Computed values

half-Heusler ZrNiSn [F-43m], +1% biaxial strain in the (001) plane / GW (G₀W₀@PBE) / calculated bandgap 0.96 eV; vs experiment: unstrained ZrNiSn (F-43m): band gap 0.46 eV (activation of high-temperature resistivity)
La2NiIn5Ga5 [#119], biaxially strained by +1.6% in the (001) plane, cell otherwise fixed / r2SCAN meta-GGA / calculated bandgap 0.00 eV
In4NP2As [Amm2], at 8 GPa / RPBE / calculated bandgap 0.00 eV
SnPt2WS8 [#8] / HSE06 hybrid DFT / calculated bandgap 0.00 eV
Ga [#64], ε_biax = -3% in the (001) plane / BLYP / calculated bandgap 0.00 eV; vs experiment: unstrained Ga (Cmce): band gap 0 eV (a metal, no gap)
Li2SiO3 [#36] / HSE06@PBE / calculated bandgap 7.07 eV
GeSi4C5 [#160] / HSE06 hybrid DFT / calculated bandgap 2.61 eV
KBiPb2O6 [I-42m] / r2SCAN+rVV10 / calculated bandgap 1.23 eV
Ni4SiGe3 [#6], +1% strain applied along the [010] axis / DFT (PBE) / calculated bandgap 0.00 eV
NaCl-type SnSe, +0.75% strain applied along the [001] axis / DFT (PBEsol) / calculated bandgap 0.00 eV; vs experiment: unstrained SnSe (orthorhombic distorted rocksalt): band gap 0.9 eV
Sb2GaAs3 [Imm2] / DFT (PBEsol) / calculated bandgap 0.00 eV
Sn2SiGeO8 [#71], ε_biax = -2.25% in the (001) plane / HSE06@PBE / calculated bandgap 3.95 eV